Calculated properties

Compound & Space group & measured & Method & Remark & Result \\
\hline
orthorhombic Na$_{2}$VCl$_{4}$ & Cmmm & - & HSE06 hybrid DFT & - & sizes of the largest moments within atomic spheres (V) 2.52 μB \\
tetragonal Ba$_{8}$CoTi$_{3}$Si$_{8}$O$_{32}$ & P4 & - & HSE06 hybrid DFT & - & sizes of the largest moments within atomic spheres (Co) 3.04 μB; sizes of the largest moments within atomic spheres (O) 0.84 μB \\
CsTl2MnCl5 & I4/mcm & - & HSE06 hybrid DFT & - & sizes of the largest moments within atomic spheres (Mn) 4.32 μB \\
orthorhombic BaVO$_{3}$ & C222$_{1}$ & - & HSE06 hybrid DFT & - & sizes of the largest moments within atomic spheres (V) 0.82 μB \\
tetragonal CrMoO$_{4}$ & I4$_{1}$md & - & HSE06 hybrid DFT & - & sizes of the largest moments within atomic spheres (Cr) 2.46 μB; sizes of the largest moments within atomic spheres (Mo) 0.60 μB \\
orthorhombic V$_{3}$O$_{2}$F$_{5}$ & Immm & - & HSE06 hybrid DFT & - & sizes of the largest moments within atomic spheres (V) 1.55 μB \\
Li4ReO5 & P-1 & - & HSE06 hybrid DFT & - & sizes of the largest moments within atomic spheres (Re) 0.42 μB; sizes of the largest moments within atomic spheres (O) 0.10 μB \\
monoclinic Mn$_{2}$Ti$_{2}$O$_{7}$ & C2/m & - & HSE06 hybrid DFT & - & sizes of the largest moments within atomic spheres (Mn) 3.42 μB \\
tetragonal Y$_{3}$PN$_{5}$ & I4/mcm & - & HSE06 hybrid DFT & - & sizes of the largest moments within atomic spheres (N) 0.50 μB \\
orthorhombic RbKPdAs & Ama2 & - & HSE06 hybrid DFT & - & sizes of the largest moments within atomic spheres (Pd) 0.19 μB; sizes of the largest moments within atomic spheres (As) 0.14 μB \\
monoclinic RaU(PO$_{4}$)$_{2}$ & C2/c & - & HSE06 hybrid DFT & - & sizes of the largest moments within atomic spheres (U) 1.73 μB \\
orthorhombic CoAs & Pnma & - & HSE06 hybrid DFT & - & sizes of the largest moments within atomic spheres (Co) 0.98 μB \\
monoclinic ZnMnF$_{4}$ & Cc & - & HSE06 hybrid DFT & - & sizes of the largest moments within atomic spheres (Mn) 4.25 μB \\
monoclinic C$_{8}$H$_{6}$CuN$_{8}$ & C2/c & - & HSE06 hybrid DFT & - & sizes of the largest moments within atomic spheres (Cu) 0.75 μB \\
trigonal RbBiNiCl$_{6}$ & P312 & - & HSE06 hybrid DFT & - & sizes of the largest moments within atomic spheres (Ni) 1.71 μB \\
monoclinic Ac$_{2}$OsO$_{6}$ & P2$_{1}$/c & - & HSE06 hybrid DFT & - & sizes of the largest moments within atomic spheres (Os) 0.86 μB; sizes of the largest moments within atomic spheres (O) 0.11 μB \\
triclinic CeS$_{4}$Cl$_{4}$ & P-1 & - & HSE06 hybrid DFT & - & sizes of the largest moments within atomic spheres (Ce) 0.70 μB \\
trigonal NiAmAtO$_{6}$ & P312 & - & HSE06 hybrid DFT & - & sizes of the largest moments within atomic spheres (Am) 4.40 μB; sizes of the largest moments within atomic spheres (Ni) 1.64 μB; sizes of the largest moments within atomic spheres (O) 0.11 μB \\
monoclinic Rb(O$_{2}$)$_{3}$F$_{2}$ & C2/m & - & HSE06 hybrid DFT & - & sizes of the largest moments within atomic spheres (O) 0.55 μB; sizes of the largest moments within atomic spheres (F) 0.34 μB \\
rhombohedral LiPaNSe & R-3m & - & HSE06 hybrid DFT & HSE06's gap comes out well under the semilocal one, so its electrons may have settled in another state & sizes of the largest moments within atomic spheres (Pa) 0.53 μB \\
triclinic Eu$_{2}$VMoO$_{6}$ & P-1 & - & HSE06 hybrid DFT & - & sizes of the largest moments within atomic spheres (Eu) 6.37 μB; sizes of the largest moments within atomic spheres (V) 1.43 μB; sizes of the largest moments within atomic spheres (Mo) 1.01 μB \\
Ag2MnF6 & C2/m & - & HSE06 hybrid DFT & - & sizes of the largest moments within atomic spheres (Mn) 2.58 μB \\
triclinic C$_{8}$H$_{18}$Cu$_{3}$N$_{12}$O$_{6}$S$_{2}$ & P-1 & - & HSE06 hybrid DFT & - & sizes of the largest moments within atomic spheres (Cu) 0.71 μB \\
triclinic KMg(SO$_{4}$)$_{2}$ & P-1 & - & HSE06 hybrid DFT & - & sizes of the largest moments within atomic spheres (O) 0.27 μB \\
α-CrPO$_{4}$ & - & CrPO4 (β, CrVO4 type, Cmcm): ordered moment = 2.5 μB (for Cr, neutron diffraction) & HSE06 hybrid DFT & - & sizes of the largest moments within atomic spheres (Cr) 2.46 μB \\
trigonal K$_{3}$Mg$_{2}$NiF$_{9}$ & P-3m1 & - & HSE06 hybrid DFT & - & sizes of the largest moments within atomic spheres (Ni) 1.77 μB \\
monoclinic BaMn$_{2}$Fe$_{4}$O$_{11}$ & Cc & - & HSE06 hybrid DFT & - & sizes of the largest moments within atomic spheres (Fe) 4.00 μB; sizes of the largest moments within atomic spheres (Mn) 2.61 μB; sizes of the largest moments within atomic spheres (O) 0.12 μB \\
triclinic C$_{7}$H$_{7}$Cl$_{2}$CuN$_{7}$ & P-1 & - & HSE06 hybrid DFT & - & sizes of the largest moments within atomic spheres (Cu) 0.70 μB \\
monoclinic Sr$_{2}$CaTaO$_{6}$ & C2/m & - & HSE06 hybrid DFT & - & sizes of the largest moments within atomic spheres (O) 0.26 μB \\
monoclinic Ca3YMn3O3(BO3)4 & Pm & - & HSE06 hybrid DFT & - & sizes of the largest moments within atomic spheres (Mn) 3.30 μB \\
rhombohedral Li$_{3}$CaCrN$_{3}$ & R-3 & - & HSE06 hybrid DFT & - & sizes of the largest moments within atomic spheres (Cr) 0.65 μB \\
layered perovskite Sr$_{2}$IrO$_{4}$ & - & ordered moment = 0.208 μB (tetragonal layered perovskite, single crystal, for Ir, 4 K, single-crystal neutron diffraction) & HSE06 hybrid DFT & - & sizes of the largest moments within atomic spheres (Ir) 0.49 μB; sizes of the largest moments within atomic spheres (O) 0.11 μB \\